At the r2SCAN meta-GGA level, Nb2WMoS8 [Pmm2] ((010) in-plane biaxial strain of +1%) shows a calculated bandgap of 0.00 eV.
According to r2SCAN+D3(BJ), WMoSe2Te2 [P-6m2] (+1.5% biaxial strain in the (0001) plane) has a calculated bandgap of 0.24 eV.
At the DFT (PBEsol) level, Cu2O [Pn-3m] (+1.5% biaxial strain in the (001) plane) shows a calculated bandgap of 0.47 eV. Experimentally, unstrained Cu2O (Pn-3m) has a band gap of 2.2 eV (direct).
According to r2SCAN meta-GGA, NaAsF4 [R-3m] has a calculated bandgap of 4.29 eV.
At the DFT (PBE) level, Ga2AlSb3 [I-4m2] shows a calculated bandgap of 0.15 eV.
According to PBE0@PBE, LiGaSiO4 [C2/m] (at 8 GPa) has a calculated bandgap of 6.68 eV.
According to HSE06@PBE, Sn4S2TeSe [Pm] ((001) in-plane biaxial strain of -1.2%) (remark: doubtful: the step to a band edge, which was taken from another method's bands, may not hold here) has a calculated bandgap of 0.75 eV.
According to PBE0@PBE, willemite-II silicon nitride ((111) in-plane biaxial strain of +1.5%) has a calculated bandgap of 6.04 eV. Measurements on unstrained Si3N4 (amorphous) find a band gap of 5.0 eV (298 K).
According to DFT (PBEsol), ordered Mg0.4Cd0.6Te [R3m] (+1% uniaxial strain parallel to [0001]) has a calculated bandgap of 1.08 eV. Measurements on Mg0.4Cd0.6Te (alloy, F-43m) find a band gap of 2.35 eV (film, 5 K).
According to HSE06 hybrid DFT, ordered W0.5Mo0.5Se2 [P3m1] has a calculated bandgap of 0.00 eV. When W0.5Mo0.5Se2 (monolayer, P63/mmc) is measured, the optical gap is 1.65 eV (monolayer, 12 K, photoluminescence).
According to WC, CuGa5Se8 [P-42m] has a calculated bandgap of 0.40 eV.
At the r2SCAN meta-GGA level, HfWO5 [Amm2] (remark: doubtful: so small a gap may close between the k-points) shows a calculated bandgap of 0.07 eV.